rVV10 run on carbon dioxide (space group P4₂/mnm, No. 136), pressurized to 3 GPa finished: volume = 11.8 Å³/atom [measured: CO2 (Pa-3) at ambient pressure: volume 14.82 Å³/atom (150 K, diffraction)]
LDA run on NbS (space group I41md) finished: volume = 14.9 Å³/atom [measured: NbS (P-6m2): volume 15.55 Å³/atom (diffraction)]
r2SCAN run on TiNb3Ga4 (space group Pmm2), +2% biaxial strain in the (001) plane finished: volume = 16.8 Å³/atom
r2SCAN run on MgV2O5 (space group Cmcm), +1.2% uniaxial strain along [001] finished: volume = 12.7 Å³/atom
PET-OMAD-S (machine-learned potential) run on Sb₂Ga₃P₄As (space group R3m, No. 160) finished: volume = 24.1 Å³/atom
r2SCAN run on Ta5Cr2 (space group R-3m), -1.5% biaxial strain in the (0001) plane finished: volume = 15.9 Å³/atom
SevenNet-l3i5+D3(BJ) (machine-learned potential) run on C6H14N4O4Te2 (space group P-1) (remark: doubtful: it relaxed to a cell whose proportions differ from the given one's by over 8%) finished: volume = 11.6 Å³/atom
HSE06 run on Cs3Na6SbAs2O12 (space group I222) finished: volume = 17.5 Å³/atom
r2SCAN run on YbNi₂As₂ (space group I4/mmm, No. 139) finished: volume = 15.9 Å³/atom
PBEsol run on Sn₂CrTe₂F₂ (space group P-4m2, No. 115) (remark: not the ground state) finished: volume = 22.3 Å³/atom
rVV10 run on Hf₄NbS₈Te₂ (space group P3m1, No. 156), [11-20] axis strained uniaxially by +1% finished: volume = 23.9 Å³/atom
HSE06 run on Pu₂Pt₂Ge (space group P4/mbm, No. 127) (remark: not the ground state; doubtful: the cell isn't fully relaxed) finished: volume = 22.2 Å³/atom